Calculated properties

[r2SCAN] LaCu₂Zn₂ [I4/mmm], +2% (110) biaxial strain: softest optical mode frequency at q = 0 (negative if unstable) = 88.17 1/cm
[r2SCAN+rVV10] Sn₃BiSbSe₆ [P312] (remark: doubtful: the cell and its end members may not have kept one structure): mixing energy relative to Sn₃Sb₂Se₆ and Sn₃Bi₂Se₆ in the P3̄1m structure = 0.898 meV atom⁻¹
[PBEsol] Rb4SSe [P4/mmm]: compression modulus = 17 GPa
[HSE06] YSc₂AlN₄ [Cmmm], +2.4% (010) biaxial strain: calculated minimum direct band gap = 1.271 eV
[PBEsol] Na₃AuSe₂ [R3̄c]: atomic volume = 25.6 Å^3/atom
[r2SCAN] Au2AgGa [I4/mmm], on the lattice of Pt2AgGa (remark: doubtful): average Fermi velocity = 12.65 10⁵ m/s
[HSE06] KNaCa₂Cl₂Br₄ [Amm2]: effective mass of electrons = 0.37 m_0
[HSE06] Cs2LiIrCl6 [Fm-3m]: shear sound speed (polycrystalline) = 1.381 km/s, θD^el = 155.0 K
[r2SCAN] InSb [Cmcm], +3.6% biaxial strain in the (010) plane: atomic volume = 30.3 Å^3/atom; vs experiment: unstrained InSb (F-43m): volume 33.85 Å³/atom (diffraction)
[SevenNet-0+D3(BJ) (machine-learned potential)] cubic CsCdCl3 [Pm-3m], +1.5% biaxial strain in the (001) plane (remark: without LO-TO splitting): maximum zone-center phonon frequency (no LO-TO splitting) = 221 1/cm
[PET-OMat-S (machine-learned potential)] HfTi₂GaB [P4/mmm] (remark: without LO-TO splitting): maximum zone-center phonon frequency (no LO-TO splitting) = 689 1/cm
[HSE06] BeZn₂Te₃ [P3m1], under an applied pressure of 1 GPa (remark: without LO-TO splitting): maximum zone-center phonon frequency (no LO-TO splitting) = 481 1/cm
[PET-OMAD-S (machine-learned potential)] B₇P₄Sb₃ [R3m] (remark: without LO-TO splitting): maximum zone-center phonon frequency (no LO-TO splitting) = 777 1/cm
[PET-OMAD-S+D3(BJ) (machine-learned potential)] YAgZrS₄ [Imma]: softest optical mode frequency at q = 0 (negative if unstable) = 40.40 1/cm, mean phonon thermal conductivity κph at a temperature of 300 K = 1.634 W/m-K, orientation-averaged phonon thermal conductivity at room temperature for isotopically pure material = 1.639 W/m-K
[MACE-MPA-0 (machine-learned potential)] RbCuSeTe2 [C2/c] (remark: without LO-TO splitting): maximum zone-center phonon frequency (no LO-TO splitting) = 160 1/cm
[PBEsol] CuCd₂As₂O₈ [P1̄]: net magnetization = 0.08 Bohr magnetons per atom
[PBEsol] LiTlGeF6 [P312]: atomic volume = 15.5 Å^3/atom
[HSE06] LaHf₂Ga₂ [I4/mmm]: formation energy per atom = -0.41 eV atom⁻¹
[mBJ] Pb₄CdTe₂Se₃ [Cm]: calculated Eg = 1.05 eV
[N12] Cd3Hg3Se5Te [P3m1] (remark: without LO-TO splitting): maximum zone-center phonon frequency (no LO-TO splitting) = 184 1/cm
[HSE06] Ca₂FeCo₃Si₂P₂ [C2], +1.2% (001) biaxial strain: atomic volume = 14.4 Å^3/atom
[PET-OMat-S (machine-learned potential)] K₂LiAs [R3m] (remark: doubtful: it relaxed to a cell whose proportions differ from the given one's by over 8%): formation energy per atom = -0.40 eV atom⁻¹
[HSE06] Zr₂TaNbO₈F₂ [P2]: calculated minimum direct band gap = 4.944 eV
[MACE-MPA-0 (machine-learned potential)] La₂LuY₃Bi₆ [C2/m]: Voigt–Reuss–Hill shear modulus = 29.30 GPa, Hill-averaged Young's modulus = 73.64 GPa, highest zone-center phonon frequency of the computed cell = 147.9 1/cm, mixing energy relative to LaYBi₂ and LuYBi₂ in the R3̄m structure = 6.928 meV atom⁻¹, νH = 0.257, vL (polycrystal) = 3.302 km/s
[PET-OMat-S (machine-learned potential)] In2Al3As3Bi2 [Imm2]: softest optical mode frequency at q = 0 (negative if unstable) = 28.63 1/cm, mean phonon thermal conductivity κph at a temperature of 300 K = 4.070 W/m-K, orientation-averaged phonon thermal conductivity at room temperature for isotopically pure material = 4.071 W/m-K
[HSE12] CaFePtSi₂ [I4̄m2]: atomic volume = 16.0 Å^3/atom
[LDA] TaNO [I4₁md], -1.5% (001) biaxial strain: mean high-frequency relative permittivity = 7.600, long-wavelength index of refraction (isotropic average) = 2.757, optical birefringence (extraordinary minus ordinary) = -0.110
[optB86b-vdW] AgCuFe₂O₄ [P6̄m2]: net magnetization = 0.25 Bohr magnetons per atom
[PBEsol] Ti₃Mo₃IrCu [R3]: compression modulus = 217 GPa
[PBEsol+SOC] MgMo₂Se₄ [Fd3̄m] (remark: not the ground state): net magnetization = 0.81 Bohr magnetons per atom
[PBEsol] η-trimanganese dinitride, -2.4% [001] uniaxial strain: net magnetization = 0.00 Bohr magnetons per atom
[r2SCAN] chalcopyrite silver aluminum disulfide [I4̄2d], biaxially strained by +2.4% in the (001) plane, cell otherwise fixed: calculated Eg = 2.33 eV; vs experiment: unstrained AgAlS2 (I-42d): band gap 3.13 eV (single crystal, room-temperature gap)